| crystal | symmetry | case | experimental value | method | remark | highest-frequency Γ mode without LO–TO splitting [cm-1] |
|---|---|---|---|---|---|---|
| Fr2CsH3 | I4/mmm | - | - | r²SCAN+D3(BJ)-ATM | without LO-TO splitting | 601 |
| B2 HfRh | - | - | - | MACE-MPA-0 (machine-learned potential) | without LO-TO splitting | 107 |
| Zn2Au2LaBa | P-3m1 | - | - | HSE | without LO-TO splitting | 149 |
| ZnCuNiMg | F-43m | at 2.5 GPa | - | GGA-PBEsol | without LO-TO splitting | 324 |
| Ir2Nb2Ca | I4/mmm | - | - | HISS | without LO-TO splitting | 261 |
| Ca4TeSeF4 | Cmmm | +3% biaxial strain in the (001) plane | - | r²SCAN | without LO-TO splitting | 377 |
| CoMo | P4/mmm | -1% biaxial strain in the (001) plane | - | r²SCAN | without LO-TO splitting | 243 |
| CaIrRhO6 | P312 | on the lattice of BaIrRhO6 | - | GGA-PBEsol | without LO-TO splitting | 618 |
| Ga3Al2P3As2 | Imm2 | on the lattice of In3Al2P3As2 | - | r²SCAN | without LO-TO splitting | 390 |
| CdSiBi2 | I-42d | -2% uniaxial strain along [100] | - | PET-OMat-S (machine-learned potential) | without LO-TO splitting | 281 |
| VRuIrPt | Pmmm | - | - | r²SCAN | without LO-TO splitting | 226 |
| CaC2-type BaO2 | - | -0.75% uniaxial strain along [001] | unstrained BaO2 (I4/mmm): highest zone-centre phonon 843 cm⁻¹ (powder, Raman) | r²SCAN+D3(BJ)-ATM | without LO-TO splitting | 917 |
| Nb2AlN | R-3m | - | - | HSE | without LO-TO splitting | 599 |
| TaPdGeSi | Pmn21 | - | - | HSE | without LO-TO splitting | 398 |
| GaCo4Nb | F-43m | - | - | r²SCAN | without LO-TO splitting | 403 |
| WSc6O12 | R-3 | +3.6% shear strain between [1-100] and [0001] | - | SevenNet-0 (machine-learned potential) | without LO-TO splitting | 781 |